According to PET-OMat-S (machine-learned potential), Be8CoIrAl2 (P-4m2) (1 + 1 superlattice) has a bulk modulus B$_0$ of 170 GPa.

At the MACE-MPA-0 (machine-learned potential) level, tetragonal ZrNbFe (P4/mmm, tetragonal) (superlattice, 1/1 stacking) shows a bulk modulus B$_0$ of 145 GPa.

In experiments on TaC (Fm-3m), the bulk modulus is 344 GPa (room-temperature experiment of Brown et al. 1966). At the DFT-HSE06 level, rock-salt TaC (Fm-3m) shows a bulk modulus B$_0$ of 353 GPa.

At the MACE-MPA-0 (machine-learned potential) level, trigonal MgCo$_2$Zn$_3$SnSi (P3m1, trigonal) (superlattice, 1/1 stacking) shows a bulk modulus B$_0$ of 118 GPa.

At the DFT-PBEsol level, tetragonal Pt$_3$Rh$_3$Mg$_4$In$_2$ (P4/mmm, tetragonal) (superlattice, 1/1 stacking) shows a bulk modulus B$_0$ of 142 GPa.

At the EAM (force field) level, Co2Cu (I4/mmm) shows a bulk modulus B$_0$ of 154 GPa.

According to PET-OMat-S (machine-learned potential), tetragonal La$_2$Pd$_4$Sb$_2$AsP (P$\bar{4}$m2, tetragonal) (superlattice, 1/1 stacking) has a bulk modulus B$_0$ of 100 GPa.

Experiment gives YAlO3 (Pnma) a bulk modulus of 200.4 GPa. According to DFT-PBEsol, cubic perovskite yttrium orthoaluminate has a bulk modulus B$_0$ of 216 GPa.

According to PET-OMat-S (machine-learned potential), orthorhombic Sr$_2$LiCuP$_2$ (Pmm2, orthorhombic) (superlattice, 2/2 stacking) has a bulk modulus B$_0$ of 50 GPa.

According to MACE-MPA-0+D3(BJ) (machine-learned potential), rhombohedral Cu$_2$ScAlO$_4$ (R$\bar{3}$m, rhombohedral) (superlattice, 1/1 stacking) has a bulk modulus B$_0$ of 149 GPa.

At the PET-MAD-S 1.6 (machine-learned potential) level, tetragonal ordered PbSe$_{0.5}$S$_{0.5}$ (P4/mmm, tetragonal) (superlattice, 1/1 stacking) shows a bulk modulus B$_0$ of 52 GPa.

At the DFT-PBEsol level, tetragonal Ta$_2$WAl (P4/mmm, tetragonal) shows a bulk modulus B$_0$ of 207 GPa.

At the DFT-r2SCAN level, monoclinic CoPdB$_2$ (P2$_1$/c, monoclinic) (superlattice, 2/2 stacking) shows a bulk modulus B$_0$ of 257 GPa.

According to PET-OMat-S (machine-learned potential), hexagonal Mg$_2$CrMoN$_4$ (P$\bar{6}$m2, hexagonal) (superlattice, 1/1 stacking) has a bulk modulus B$_0$ of 230 GPa.

According to SevenNet-l3i5 (machine-learned potential), orthorhombic VAu$_2$ (Immm, orthorhombic) (remark: doubtful: it relaxed to a cell whose proportions differ from the given one's by over 8%) has a bulk modulus B$_0$ of 142 GPa.

At the DFT-PBEsol level, orthorhombic VPdPt (Pmmm, orthorhombic) (superlattice, 1/1 stacking) shows a bulk modulus B$_0$ of 252 GPa.

According to PET-MAD-S 1.6 (machine-learned potential), tetragonal BaPdAgSb$_2$ (P4/nmm, tetragonal) has a bulk modulus B$_0$ of 64 GPa.

According to PET-MAD-S 1.6 (machine-learned potential), trigonal FrKAu$_2$Te$_2$ (P$\bar{3}$m1, trigonal) has a bulk modulus B$_0$ of 32 GPa.

According to PET-MAD-S 1.6 (machine-learned potential), monoclinic CuInSeS (Pm, monoclinic) (superlattice, 2/2 stacking) has a bulk modulus B$_0$ of 64 GPa.

According to PET-MAD-S 1.6 (machine-learned potential), monoclinic Hf$_2$V$_4$AsP (C2/m, monoclinic) (superlattice, 2/2 stacking) has a bulk modulus B$_0$ of 160 GPa.

At the PET-OMat-S (machine-learned potential) level, orthorhombic Ni$_2$MnFe (Pmmm, orthorhombic) (superlattice, 3/3 stacking) (remark: doubtful: it relaxed to a cell whose proportions differ from the given one's by over 8%) shows a bulk modulus B$_0$ of 128 GPa.

At the PET-OMat-S (machine-learned potential) level, orthorhombic MnFeCo$_6$Ga$_4$ (Cmmm, orthorhombic) (superlattice, 1/1 stacking) shows a bulk modulus B$_0$ of 167 GPa.

At the DFT (LDA) level, cubic ordered Fe$_3$Si$_{0.5}$Ge$_{0.5}$ (Pm$\bar{3}$, cubic) (superlattice, 1/1 stacking) shows a bulk modulus B$_0$ of 216 GPa.

According to DFT-r2SCAN, tetragonal MoPt$_2$ (I4/mmm, tetragonal) has a bulk modulus B$_0$ of 271 GPa.

At the EAM (force field) level, tetragonal Mo$_6$AlPt (P$\bar{4}$m2, tetragonal) (superlattice, 2/2 stacking) shows a bulk modulus B$_0$ of 231 GPa.

At the PET-OMat-S (machine-learned potential) level, monoclinic In$_4$SbAs$_2$P (Cm, monoclinic) (superlattice, 1/1 stacking) shows a bulk modulus B$_0$ of 46 GPa.

At the PET-OMat-S (machine-learned potential) level, tetragonal TiNbAl$_2$ (P4/mmm, tetragonal) (superlattice, 1/1 stacking) shows a bulk modulus B$_0$ of 124 GPa.

According to HSEsol, CsBaSb (P63/mmc) has a bulk modulus B$_0$ of 24 GPa.

At the EAM (force field) level, orthorhombic TiTaCo (Fmmm, orthorhombic) shows a bulk modulus B$_0$ of 148 GPa.

At the PET-OMat-S (machine-learned potential) level, orthorhombic ordered Ta$_{0.5}$Nb$_{0.5}$N (Pmma, orthorhombic) (superlattice, 1/1 stacking) shows a bulk modulus B$_0$ of 338 GPa.

At the PET-OMat-S (machine-learned potential) level, rhombohedral Nb$_3$TaTiMo$_2$ (R3m, rhombohedral) (superlattice, 1/1 stacking) shows a bulk modulus B$_0$ of 179 GPa.

At the DFT-r2SCAN level, trigonal BaPb$_2$ (P$\bar{3}$m1, trigonal) shows a bulk modulus B$_0$ of 33 GPa.